DFT results

| formula | space group | system | functional | remark | result | lab value |
|---|---|---|---|---|---|---|
| RuIrGa2 | P4/mmm | - | DFT-PBEsol | - | volume 13.5 Å³ per atom | - |
| Li2Ba2ZrSe4S | Cm | - | DFT-PBEsol | - | bulk modulus 40 GPa | - |
| Hg3ZnSeTe3 | Pmm2 | (001) in-plane biaxial strain of +2.4% | DFT-PBEsol | - | energy relative to the unstrained cell 4.512 meV/atom; mean in-plane stress, positive in tension 0.936 GPa | - |
| strontium calcium bismuth oxide (SrCaBi4O8) | Cm | - | r2SCAN+D3(BJ) | - | mean distance from Sr to its 7 nearest neighbours 2.589 Å; mean distance from Ca to its 7 nearest neighbours 2.526 Å | - |
| intermetallic W2Ti | Cmmm | - | DFT-PBEsol | - | calculated band gap 0.00 eV | - |
| intermetallic BaPtZnAl2 | I4mm | - | DFT-PBEsol | without LO-TO splitting | highest zone-center phonon frequency 274 cm⁻¹ | - |
| intermetallic AgPd | P4/nmm | (2+2) SL | DFT (LDA) | - | density of states within about 0.4 eV of the Fermi level 0.804 states/eV per atom | - |
| hafnium titanium silicide (HfTi2Si6) | C222 | - | DFT-HSE06 | - | formation energy -0.52 eV per atom | - |
| Cd3HgO4 | Pm-3m | - | DFT-r2SCAN | - | volume 13.4 Å³ per atom | - |
| Cd2AlNO2 | Cmc21 | - | PBE0 | - | calculated band gap 2.65 eV | - |
| NiSiO3 | R-3 | - | BLYP | - | largest spin moment on one atom 1.558 μB | - |
| InAl3P2SbAs | Amm2 | at a pressure of 1.5 GPa | DFT-HSE06 | - | calculated smallest direct gap 0.811 eV | - |
| sodium calcium indium fluoride (NaCaInF6) | P3 | - | DFT-r2SCAN | - | static dielectric constant 9.0 | - |
| intermetallic MgAuCuGa | F-43m | - | HSE12s | without LO-TO splitting | highest zone-center phonon frequency 252 cm⁻¹ | - |
| calcium silver phosphide (CaAg2P) | Cm | - | DFT-HSE06 | - | volume 22.8 Å³ per atom | - |
| scheelite-type BiAsO4 | - | - | DFT-r2SCAN | - | volume 12.6 Å³ per atom | volume = 12.58 Å³/atom (diffraction) |
| intermetallic Mo2IrNi | P4/mmm | - | DFT-r2SCAN | - | formation energy -0.15 eV per atom | - |
| SrZrPd2 | P4/mmm | - | DFT-r2SCAN | - | volume 22.1 Å³ per atom | - |
| CdZnTe2 | Pmm2 | +2% biaxial strain in the (001) plane | bond-order (force field) | without LO-TO splitting | highest zone-center phonon frequency 232 cm⁻¹ | - |
| scandium indium aluminum nitride (Sc2In2AlN5) | R3m | - | r2SCAN+D3(BJ)-ATM | - | mean electronic relative permittivity 7.637; long-wavelength refractive index (mean over directions) 2.764; birefringence (extraordinary less ordinary index) -0.027 | - |
| lanthanum gallium selenide (LaGaSe2) | P21 | (001) in-plane biaxial strain of +1% | DFT-r2SCAN | without LO-TO splitting | highest zone-center phonon frequency 220 cm⁻¹ | - |
| cadmium beryllium selenide (CdBeSe2) | I-42d | in the MgBeSe2 lattice | DFT-r2SCAN | - | mean distance to the nearest neighbour 2.319 Å; mean distance from the Cd site to its 4 nearest neighbours 2.616 Å | - |
| Zr2Pt2GePb | R3m | - | SevenNet-0 (machine-learned potential) | - | elastic constant C44 21.15 GPa; Poisson's ratio (Hill average) 0.419; longitudinal speed of sound in a polycrystal 3.684 km/s; transverse speed of sound in a polycrystal 1.374 km/s; elastic Debye temperature 166.8 K | - |
| Zr4AlSn | I422 | - | DFT-PBEsol | - | bulk modulus 110 GPa | - |
| scandium yttrium indium oxide (Sc6YInO12) | R-3 | - | HSEsol | - | elastic constant C13 146.6 GPa; elastic constant C33 264.9 GPa; elastic constant C44 81.02 GPa; Poisson's ratio (Hill average) 0.313; longitudinal speed of sound in a polycrystal 8.024 km/s; transverse speed of sound in a polycrystal 4.188 km/s | - |
| intermetallic Ti2Ta2Ru | I4/mmm | in the Ti2Mo2Ru lattice | DFT-PBEsol | without LO-TO splitting | highest zone-center phonon frequency 344 cm⁻¹ | - |
| L12 NiPt3 | Pm-3m | - | WC | doubtful | spin polarisation near the Fermi level -43.65 % | - |
| sodium magnesium chloride (Na2MgCl4) | Cmmm | - | evGW0@r2SCAN | - | calculated smallest direct gap 8.717 eV | - |
| OsGe | P213 | - | DFT-r2SCAN | without LO-TO splitting | highest zone-center phonon frequency 311 cm⁻¹ | - |
| KPN2 | Fd-3m | - | DFT-HSE06 | - | calculated smallest direct gap 3.877 eV | - |
| MgInBr2Cl | P4/mmm | uniaxial strain ε = +2% along [110] | DFT-r2SCAN | - | lowest optical phonon at the zone centre (negative if imaginary) -32.24 cm⁻¹ | - |
| potassium aluminum thallium telluride (K2AlTlTe4) | I-42m | - | DFT-HSE06 | - | volume 34.6 Å³ per atom | - |